Within HSE06+D3, C2MgN2Se2 (P21/c) (at 1.5 GPa) is found to have a theoretical smallest direct gap of 4.057 eV. Within DFT-HSE06, Na$_5$HF$_4$ (C2/m) (+1% biaxial strain in the (010) plane) is found to have a theoretical smallest direct gap of 6.683 eV, an energy relative to the unstrained cell of 0.543 meV/atom and a mean in-plane stress, positive in tension of 0.893 GPa. Within HSE06+D3, ZrTi3Se12 (Cm) (+1% uniaxial strain along [100]) is found to have a theoretical smallest direct gap of 0.871 eV, an energy relative to the unstrained cell of 0.505 meV/atom and a uniaxial stress, positive in tension of 0.903 GPa. Within evGW@r²SCAN, KIrS$_2$ (R$\bar{3}$m) is found to have a theoretical smallest direct gap of 2.503 eV. Ga4TaNb3O16 (C2) (-2.4% uniaxial strain along [001]) was studied in DFT-HSE06, where its theoretical smallest direct gap equals 4.962 eV, its energy relative to the unstrained cell equals 5.774 meV/atom and its uniaxial stress, positive in tension equals -7.056 GPa. Measurements on unstrained AgGaS2 (I-42d) find a band gap of 2.6 eV. chalcopyrite AgGaS$_2$ (+1.6% biaxial strain in the (100) plane, other dimensions held) was studied in GW (G0W0@HSE06), where its theoretical smallest direct gap equals 2.500 eV. YAuO$_2$ (P6$_3$/mmc) (+3% uniaxial strain along [11-20]) was studied in HSE06@PBE, where its theoretical smallest direct gap equals 3.401 eV. Within evGW@r²SCAN, Ti$_3$PtS$_8$ (R$\bar{3}$m) (+4.5% biaxial strain in the (0001) plane) is found to have a theoretical smallest direct gap of 1.655 eV. In experiments on MgZn3Te4 (alloy, F-43m), the band gap is 2.4 eV (UV-vis-NIR transmittance). MgZn$_3$Te$_4$ (P$\bar{4}$3m) was studied in HISS, where its theoretical smallest direct gap equals 2.689 eV, its hole mass (harmonic mean over directions) equals 0.283 m_e, its shear modulus (Hill average) equals 22.10 GPa, its Young's modulus (Hill average) equals 57.46 GPa, its elastic constant C11 equals 67.36 GPa and its elastic constant C12 equals 38.24 GPa. Within PBEsol0, CsLiZnS$_2$ (I$\bar{4}$m2) is found to have a theoretical smallest direct gap of 4.482 eV. Within DFT-r2SCAN, RbKNaSb (P6$_3$mc) is found to have a theoretical smallest direct gap of 0.779 eV. Li$_2$PtH$_6$ (Fm$\bar{3}$m) was studied in DFT-HSE06, where its theoretical smallest direct gap equals 5.644 eV. Within DFT-HSE06, Mg$_2$BeZn$_2$Te$_5$ (I$\bar{4}$m2) (-0.8% uniaxial strain along [110]) (remark: doubtful: the cell may not be fully relaxed) is found to have a theoretical smallest direct gap of 2.744 eV, an energy relative to the unstrained cell of 0.289 meV/atom and a uniaxial stress, positive in tension of -0.392 GPa. Within HSE12s, Cs2SiS3 (C2/m) is found to have a theoretical smallest direct gap of 4.085 eV. Within DFT-HSE06, reidite (ZrSiO$_4$) (at 12 GPa) is found to have a theoretical smallest direct gap of 6.317 eV and a median energy of the optical transitions of 12.14 eV. InAl$_3$P$_3$Sb (Pmm2) (+1% uniaxial strain along [001]) was studied in GW (G0W0@PBE), where its theoretical smallest direct gap equals 1.554 eV.